ordered FeS0.5Te0.5 (No. 11) was studied in WC (remark: doubtful: it includes the strain energy of another functional's geometry), where its formation energy equals -0.21 eV/atom.
A neutral Ga vacancy in α-AgGaO2 (R-3m) (28-atom cell) was studied in vdW-DF2 (remark: doubtful), where its net spin moment of the cell equals 0.349 μB and its largest spin moment on one atom equals 0.047 μB.
TiVO4 (No. 113) was studied in SevenNet-0 (machine-learned potential), where its lowest optical phonon at the zone centre (negative if imaginary) equals -112.8 cm⁻¹.
Within PBE+D3(BJ), Se substituting for Sb in InGaAsSb (P3m1) (1 in 9) (remark: doubtful: it includes the strain energy of another functional's geometry) is found to have a substitution energy of -0.34 eV.
The (110) surface plane of MnFeB8 (No. 10) (10.0 Å thin film) was studied in DFT (PBE) (remark: doubtful), where its mean distance to the nearest neighbour equals 1.743 Å, its distance between the film's outermost nuclei equals 8.614 Å and its shortest distance between two atoms equals 1.619 Å.
A neutral vacancy on the oxygen sublattice in Sr2TiNbO6 (No. 225) (pure-element reservoirs, 30-atom supercell) was studied in DFT (PBEsol), where its formation energy equals 6.36 eV.
The (010) surface plane of RhIrO4 (No. 65) (12.9 Å thin film) was studied in DFT (PBE), where its work function equals 6.25 eV.
NiTeSe (No. 156) was studied in DFT (r2SCAN), where its lattice constant a equals 3.715 Å, its lattice constant c equals 5.180 Å, its density equals 7.116 g/cm³, its mean distance to the nearest neighbour equals 2.471 Å and its shortest distance between two atoms equals 2.438 Å. In experiments on NiTeSe (kitkaite, hexagonal, P-3m1), the density is 7.19 g/cm³.
Within DFT (PBEsol), the (11-20) surface of ScZnInO4 (R3m) (6.9 Å film) is found to have an electron affinity of 3.65 eV.
Within DFT (r2SCAN), a neutral Cs vacancy in CsSeO4 (I41/amd) (24-atom cell, from the pure elements) is found to have a formation energy of 7.07 eV.
The (100) surface plane of ZrPtGe2 (No. 31) (8.2 Å thin film) was studied in DFT (PBE), where its mean distance to the nearest neighbour equals 2.619 Å, its distance between the film's outermost nuclei equals 6.569 Å and its shortest distance between two atoms equals 2.498 Å.
Within vdW-DF-cx, the (101) surface plane of Ni2B (No. 140) (4.8 Å thin film) (remark: doubtful: it includes the strain energy of another functional's geometry) is found to have a surface energy of 2.75 J/m2.
Within DFT (PBE), a neutral oxygen self-interstitial in ilmenite-type MnSnO3 (No. 148) (40-atom supercell) is found to have a largest shift of a host atom of 0.795 Å.
Silicon at the phosphorus position in ordered In0.5Al0.5P0.25Sb0.75 (No. 160) (1 of 4 replaced) was studied in DFT (r2SCAN), where its lattice constant a equals 4.351 Å, its lattice constant c equals 43.66 Å, its mean distance from the doped site to its 4 nearest neighbours equals 2.555 Å and its change in volume per atom equals 0.007 %.
GeSiO4 (C2221) was studied in SevenNet-l3i5 (machine-learned potential), where its volume equals 15.4 Å³/atom.
Within DFT (r2SCAN), Bi2SSeTe (No. 160) (remark: doubtful: it includes the strain energy of another functional's geometry) is found to have a formation energy of -0.37 eV/atom.
Within DFT (PBEsol), a neutral vacancy on the magnesium sublattice (site 2 of 2) in ordered Mg0.5Cd0.25Hg0.25Te (No. 6) (32-atom supercell) (remark: doubtful: the moment doesn't fit the electron count, so bands are partly filled on this k-mesh) is found to have a net spin moment of the cell of 0.710 μB and a largest spin moment on one atom of 0.047 μB.
Within DFT (PBE), ordered Ta0.5Nb2.5CN2 (No. 8) is found to have a density of 8.525 g/cm³, a mean distance to the nearest neighbour of 2.100 Å, a lattice constant a of 10.60 Å, a lattice constant b of 5.859 Å, a lattice constant c of 5.228 Å and a β of the conventional cell of 119.5 °.
Within PBE0, cubic BaZrO3 (No. 221) is found to have a theoretical band gap of 5.37 eV. As measured, it has a band gap of 5.02 eV (powder, diffuse reflectance).
Within DFT (PBEsol), fluorine at the oxygen position (site 3 of 4) in a sheet of CuGaO2 (25% F-doped) is found to have a lattice constant a of 3.070 Å, a height between the outermost atoms of 9.709 Å, a mean distance from the doped site to its nearest neighbour of 1.814 Å and a change in area per atom of 0.560 %.
Within LDA+SOC, a two-dimensional structure of SnSSe (No. 186) (2-layer) is found to have a theoretical band gap of 0.44 eV. In experiments on SnSSe (alloy, P-3m1), the band gap is 1.59 eV (nanostructure, diffuse reflectance).
Within DFT (r2SCAN), a two-dimensional structure of In3Al2GaS3Se3 is found to have a mean in-plane Young's modulus of the sheet of 67.17 N/m.
Within MACE-MPA-0 (machine-learned potential), ordered Sn0.5Si0.25Ge0.25Se2 (No. 2) is found to have an elastic Debye temperature of 198.3 K.
Ca2Mn3O8 (No. 12) was studied in revPBE, where its magnetic moment equals 0.69 μB/atom.